HfNbCN (P4/mmm), (110) surface, 6.7 Å film | DFT (PBE) | work function: 2.99 eV
HZO (No. 11), (001) face, 21.4 Å film | revPBE (remark: doubtful: the cells may differ in a second way, such as a distortion that only some of them made, so their differences needn't come from the stated change) | calculated smallest direct gap: 3.586 eV
211 MAX phase vanadium aluminum carbide, In substitutional on Al (In_{Al}), 1 in 8 | DFT (PBEsol) (remark: doubtful: it includes the strain energy of another functional's geometry) | substitution energy: 0.75 eV
Li3Sb (Fm-3m) | DFT (PBE) | lattice constant a: 6.556 Å; vs lab value: a = 6.572 Å (β, BiF3 type)
cubic diamond (carbon), (111) face, 6.2 Å film, hydrogen-capped | HSE03 | calculated smallest direct gap: 3.494 eV; vs lab value: bulk C (diamond, Fd-3m): smallest direct gap = 7.02 eV (single crystal, 295 K, reflectance)
GeSiCSn (R3m), (11-20) surface, 3.8 Å film | DFT (PBEsol) (remark: doubtful: it includes the strain energy of another functional's geometry) | surface energy: 0.91 J/m2
ScNbSi₂ (No. 26), (010) face, 5.2 Å film | DFT (PBE) | mean distance to the nearest neighbour: 2.533 Å | distance between the film's outermost nuclei: 4.296 Å | shortest distance between two atoms: 2.403 Å
ZnHgSTe (No. 156), (112̄0) face, 8.6 Å film | r2SCAN meta-GGA | ionization energy: 5.78 eV
VWSi₄ (No. 65) | DFT (PBEsol) | elastic Debye temperature: 666.1 K
double perovskite strontium aluminum tantalate (No. 225), neutral Al antisite on the Ta site (AlTa), 40-atom cell | DFT (PBE) | mean outward shift of the defect site's first shell of neighbours: -0.034 Å | largest shift of a host atom: 0.079 Å
Mg₂SnSiN₄ (No. 82), (100) face, 4.7 Å film | DFT (PBEsol) | ionization energy: 4.44 eV
Sr₂H₃I (No. 164) | DFT (PBE) | volume: 20.0 Å³/atom
Sn₃GeSi₂ (No. 156), neutral Ge antisite on the Sn site (GeSn) (next to 3 Si and 1 Sn), 24-atom cell | DFT (PBEsol) | mean outward shift of the defect site's first shell of neighbours: -0.119 Å | largest shift of a host atom: 0.144 Å
Na₃ScCl₆ (No. 14), Ti substitutional on Sc (TiSc), 1 in 4 | DFT (PBE) | substitution energy: 2.31 eV
In₂Ga₂AlN₅ (No. 44) | DFT (PBEsol) | lattice constant a: 3.282 Å | lattice constant b: 16.45 Å | lattice constant c: 4.686 Å
cubic cadmium selenide (No. 216) | BLYP+D3(BJ) | volume: 28.8 Å³/atom; vs lab value: CdSe (P63mc): volume = 28.05 Å³/atom (diffraction)
C₃Si (No. 115), neutral C vacancy defect (VC) (next to 2 C and 2 Si), under +1% of biaxial strain in the (001) plane, 32-atom cell | DFT (PBEsol) (remark: doubtful: the moment doesn't fit the electron count, so bands are partly filled on this k-mesh) | net spin moment of the cell: 0.932 μB | largest spin moment on one atom: 0.143 μB
Bi₂O₂ClBr (No. 11), isolated sheet, 2 layers | HSE06@PBE | calculated smallest direct gap: 3.395 eV
GeSc2Te4 (I-4m2), (100) surface, 14.6 Å film | HSE06 hybrid DFT | electron affinity: 3.92 eV
RhPb2 (I4/mcm), (101) surface, 4.5 Å film | r2SCAN meta-GGA | work function: 4.11 eV
Cd₅ZnS₃Se₃ (No. 156), neutral S vacancy defect (VS) (site 1 of 3), 48-atom cell, from the pure elements | r2SCAN meta-GGA | formation energy: 3.03 eV
CdZnS₂ (No. 160), (112̄0) face, 7.9 Å film | r2SCAN meta-GGA | electron affinity: 3.85 eV
wurtzite gallium phosphide, (112̄0) face, 5.7 Å film | PBE+D3(BJ) | calculated band gap: 1.09 eV; vs lab value: GaP (P63mc): band gap = 2.19 eV (nanostructure, film, 10 K, photoluminescence excitation)
zincblende aluminum nitride | HSE06 hybrid DFT | calculated widest gap near the Fermi level: 4.571 eV | calculated gap between filled and empty levels: 4.571 eV; vs lab value: band gap = 5.34 eV (zinc blende, indirect)
zincblende gallium nitride | PET-OMat-S (machine-learned potential) | bulk modulus: 166 GPa; vs lab value: GaN (P63mc): bulk modulus = 210 GPa (isotropic average of measured elastic constants)
Hf2Si2PI (P4mm), neutral I vacancy, 24-atom cell | r2SCAN meta-GGA | density of states within about 0.4 eV of the Fermi level: 0.332 states/eV per atom
beta-germanium nitride, (0001) face, 6.2 Å film | HSE06@PBE | calculated band gap: 2.18 eV
AgPd₂AuSn₂ (No. 164) | SevenNet-0 (machine-learned potential) (remark: without LO-TO splitting) | highest zone-center phonon frequency: 127 cm-1
sodium cuprate(III) (No. 12), (010) face, 4.2 Å film | DFT (PBE) | ionization energy: 4.76 eV
rock-salt SnTe (Fm-3m), (001) surface, 9.4 Å film | DFT (PBEsol) | ionization energy: 4.12 eV
WIrO4 (Cmmm) | SevenNet-l3i5 (machine-learned potential) | shear modulus (Hill average): 78.29 GPa | Young's modulus (Hill average): 208.3 GPa
Mn₂PtNi₅ (No. 123) | MS2 | density of states within about 0.4 eV of the Fermi level: 0.597 states/eV per atom | spin polarisation near the Fermi level: -3.54 % | largest spin moment on one atom: 3.555 μB